Computed values

1. tetragonal Pd$_6$MnTa (space group P4/mmm): rVV10 cell volume per atom 16 Å³/atom
2. hexagonal V$_2$Lu (space group P6/mmm): PBEsol+U cell volume per atom 17 Å³/atom
3. trigonal SnZnCl$_6$ (space group P$\bar{3}$): DFT (PBEsol) cell volume per atom 25 Å³/atom
4. triclinic SnGe$_2$C$_3$Si$_2$ (space group P1), (001) biaxial strain, ε = +2.4%: r2SCAN meta-GGA cell volume per atom 15 Å³/atom
5. WC-type tantalum monocarbide (space group P$\bar{6}$m2): DFT (PBEsol) cell volume per atom 11 Å³/atom [experiment: TaC (Fm-3m): volume = 11.04 Å³/atom (diffraction)]
6. orthorhombic SnI$_3$F (space group Pnma), pressure: 4.5 GPa: rVV10 cell volume per atom 30 Å³/atom
7. fergusonite lutetium tantalate (space group C2/c), (001) biaxial strain, ε = -0.5%: PET-OMat-S (machine-learned potential) cell volume per atom 12 Å³/atom [experiment: unstrained LuTaO4 (P2/c): volume = 11.92 Å³/atom (diffraction)]
8. bcc iron, uniaxial [111] strain of -0.8%: DFT-LDA cell volume per atom 10 Å³/atom [experiment: unstrained Fe (Im-3m): volume = 11.84 Å³/atom (diffraction)]
9. orthorhombic CuPd (space group Pmmn): MACE-MPA-0 (machine-learned potential) cell volume per atom 14 Å³/atom [experiment: CuPd (Pm-3m): volume = 13.34 Å³/atom (diffraction)]
10. monoclinic MgSrBa$_2$S$_4$ (space group P2/m): PET-MAD-S 1.6+D3(BJ) (machine-learned potential) cell volume per atom 27 Å³/atom
11. Pb3Zn2S2Te3 (space group Imm2): DFT-LDA cell volume per atom 32 Å³/atom
12. monoclinic AlFeLa$_2$O$_6$ (space group C2/m), (001) biaxial strain, ε = +1%: DFT (PBEsol) cell volume per atom 12 Å³/atom
13. orthorhombic CdAu$_2$GeS$_4$ (space group Pmn2$_1$): PET-MAD-S 1.6 (machine-learned potential) cell volume per atom 23 Å³/atom
14. 4Hb-tantalum(IV) sulfide: rev-vdW-DF2 cell volume per atom 19 Å³/atom [experiment: TaS2 (Fmm2): volume = 35.06 Å³/atom (diffraction)]
15. monoclinic TaPCl (space group Cm): rev-vdW-DF2 cell volume per atom 19 Å³/atom
16. RbTaH6 (space group Pmmm), at 2.5 GPa: r2SCAN+D3(BJ) cell volume per atom 11 Å³/atom
17. chalcopyrite CdSiAs2 (space group I-42d), +2% uniaxial strain along [001]: PET-OMAD-S (machine-learned potential) cell volume per atom 24 Å³/atom
18. monoclinic NbLaBa$_2$O$_6$ (space group C2/m), uniaxial [010] strain of +3%: DFT (PBEsol) cell volume per atom 16 Å³/atom [experiment: unstrained NbLaBa2O6 (C2/m): volume = 15.61 Å³/atom (300 K, diffraction)]
19. monoclinic Ga$_2$As$_2$Se$_3$Te$_3$ (space group P2/m): rVV10 cell volume per atom 26 Å³/atom
20. TiCo4Al3 (space group P4/mmm), +1.2% biaxial strain in the (110) plane: r2SCAN meta-GGA cell volume per atom 12 Å³/atom
21. ZrAu5Ag2 (space group I4/mmm): LAK cell volume per atom 20 Å³/atom
22. Te2Se (space group P63mc), +3% uniaxial strain along [0001]: MACE-MPA-0+D3(BJ) (machine-learned potential) (remark: doubtful: it relaxed to a cell whose proportions differ from the given one's by over 8%) cell volume per atom 29 Å³/atom
23. monoclinic C$_4$H$_4$N$_8$O$_2$ (space group P2$_1$/c), uniaxial [001] strain of -1.2%: r2SCAN+D3(BJ) cell volume per atom 10 Å³/atom [experiment: unstrained C4H4N8O2 (P21/c): volume = 10.03 Å³/atom (153 K, diffraction)]
24. cubic PbCaK$_2$Br$_6$ (space group Fm$\bar{3}$m): HSE06 hybrid DFT cell volume per atom 39 Å³/atom